Calculated properties

When tetragonal SrBi₂Ta₂O₉ (space group #139) is calculated with DFT (r2SCAN), the mean atomic volume is 13.4 Å³/atom. As measured, it has a volume of 13.85 Å³/atom (diffraction).
We ran DFT (r2SCAN) on AlB2-type MnB2 (space group P6/mmm) and found that its mean atomic volume is 7.9 Å³/atom. In the lab, it shows a volume of 7.92 Å³/atom (diffraction).
When orthorhombic LiRuO₂ (space group #58) is calculated with DFT (r2SCAN), the mean atomic volume is 8.7 Å³/atom.
We ran DFT (r2SCAN) on orthorhombic Ti₂TaSn (space group #63) and found that its mean atomic volume is 17.9 Å³/atom.
We ran DFT (r2SCAN) on hexagonal LuInO₃ (space group #185) and found that its mean atomic volume is 13.6 Å³/atom.
When orthorhombic YPd (space group #62) is calculated with DFT (r2SCAN), the mean atomic volume is 22.3 Å³/atom.
When orthorhombic Cu₃Te₂S (space group #63) is calculated with hybrid DFT (HSE06), the mean atomic volume is 21.9 Å³/atom.
When triclinic MgSiO₃ (space group #2) is calculated with DFT (r2SCAN), the mean atomic volume is 10.9 Å³/atom. In the lab, MgSiO3 (Pbca) shows a volume of 10.39 Å³/atom (diffraction).
When In2Se5 (space group C2/m) is calculated with r2SCAN+rVV10, the mean atomic volume is 27.2 Å³/atom.
When monoclinic Y₂Te₄O₁₁ (space group #15) is calculated with r2SCANh, the mean atomic volume is 14.5 Å³/atom.
When tetragonal SrCu₄Sn₂ (space group #140) is calculated with DFT (r2SCAN), the mean atomic volume is 18.5 Å³/atom.
We ran r2SCAN+rVV10 on Tl2BaTe2 (space group P-3m1) and found that its mean atomic volume is 40.1 Å³/atom.